Task: estimate the r2SCAN result for rock-salt zirconium monoboride in Fm-3m.
Answer: magnetic moment 0.00 μB/atom

Task: estimate the r²SCAN+U result for the (121) face of orthorhombic manganous ferrite (MnFe<sub>2</sub>O<sub>4</sub>) in Imma (remark: may be polar).
Answer: surface energy 1.17 J/m2

Task: estimate the r²SCAN+U result for monoclinic Ag3 Fe1 O8 V2 in C2/c.
Answer: volume 12.8 Å³/atom
In the lab, it shows a volume of 12.84 Å³/atom (293 K, diffraction).

Q: What does r2SCAN give for trigonal Au1 Gd1 Te2 in P3m1?
A: The largest atomic moment is 7.02 μB, the magnetisation is 0.00 T and the lead of parallel spins over the best other order is -3 meV per magnetic atom.

Task: estimate the r2SCAN result for CrB-type ScGa.
Answer: density 4.78 g/cm³, energy above competing phases -35 meV/atom, cohesive energy 4.11 eV/atom and states at Fermi level 0.65 per eV per atom

Q: What does r2SCAN give for SrI2 in Pnma?
A: The volume is 43.9 Å³/atom.
Measurements on it find a volume of 42.38 Å³/atom (diffraction).

Q: What does HSE06 give for orthorhombic Se2 Te1 Y2 in Immm?
A: The computed least direct gap is 2.56 eV.

Task: estimate the r2SCAN result for Ruddlesden-Popper Ba<sub>2</sub>ZrS<sub>4</sub>.
Answer: magnetic moment 0.00 μB/atom

Q: What does r2SCAN give for monoclinic ZrO2 in P21/c?
A: The volume is 11.8 Å³/atom.
When it is measured, the volume is 11.72 Å³/atom (diffraction).

Q: What does r²SCAN+rVV10 give for the (10-14) surface of rhombohedral BiAlO3 in R3c?
A: The surface energy is 1.51 J/m2.

Task: estimate the r²SCAN+DMFT at 600 K with J = 1 eV result for Ruddlesden-Popper Sr<sub>3</sub>Fe<sub>2</sub>O<sub>7</sub> (j: 1.0, double counting: following, bands: r2scan, kelvin: 600).
Answer: magnetic ions' share of the states at the poorer edge of the gap by DMFT, taken as 0 if there is no gap or a wide band sets it 0.00 %

Q: What does r2SCAN give for Bi5Ir2O12 in C2/m?
A: The computed band gap is 0.00 eV.

Q: What does G0W0@r²SCAN (with r²SCAN's spin-orbit coupling added) give for orthorhombic Ba2 Se3 Zn1 in Pnma?
A: The computed least direct gap by G0W0 with spin-orbit coupling is 3.10 eV and the computed excess of the least direct gap over the band gap by G0W0 with spin-orbit coupling is 0.00 eV.

Q: What does r2SCAN give for the (150) face of orthorhombic tantalum monoboride (TaB) in Cmcm?
A: The surface energy is 3.68 J/m2.

Q: What does r²SCAN+rVV10 give for a HP3-silicon(IV) sulfide(112) slab?
A: The surface energy is 0.80 J/m2.

Q: What does r²SCAN+rVV10 give for the (012) surface of Sm4InSe2 in Cmcm?
A: The surface energy is 1.02 J/m2.